hexagonal SZn, +0.8% uniaxial strain parallel to [0001] by GLLB-SC → calculated energy band gap 3.78 eV; vs experimental value: unstrained SZn (2H, P63mc): band gap 3.91 eV (2 K, gap at Gamma)
S<sub>2</sub>Ti (space group Pbcn) by LDA → calculated energy band gap 0.22 eV; vs experimental value: S2Ti (C6, P-3m1): optical gap 0.7 eV (298 K, Ti1+xS2, x near 0)
zinc-blende AlP (space group F-43m), +2% uniaxial strain parallel to [001] by PBEsol → electron band mass 0.32 m_e
stishovite (O<sub>2</sub>Si), at a pressure of 4 GPa by GW (G0W0 from PBE) → calculated energy band gap 8.19 eV; vs experimental value: O2Si (P42/mnm) at ambient pressure: optical gap 8.75 eV (single crystal, 290 K, optical absorption threshold)
Al2PAs (space group P-4m2), -1% biaxial strain in the (001) plane by PBEsol → calculated energy band gap 1.02 eV
hcp Ag, +1% uniaxial strain parallel to [1-100] by SCC-DFTB (tight binding) → mean atomic volume 19.3 Å^3/atom; vs experimental value: unstrained Ag (P63/mmc): volume 17.81 Å³/atom (diffraction)
NaCl-type SbSc by r2SCAN → mean atomic volume 25.4 Å^3/atom; vs experimental value: volume 24.87 Å³/atom (diffraction)
B3 BeS by GW (G0W0 from PBEsol) → calculated direct gap E<sub>g</sub>,dir 7.227 eV